{"formula": "MgHgCd2S4", "sg": "Pmn2_1, orthorhombic", "xc": "r2SCAN+rVV10", "formation energy [eV/atom]": -0.85}
{"formula": "CuAl2-type Zr2Ni", "xc": "DFT-r2SCAN", "formation energy [eV/atom]": -0.30, "measured": "formation enthalpy -93.5 kJ/mol (by direct synthesis calorimetry)"}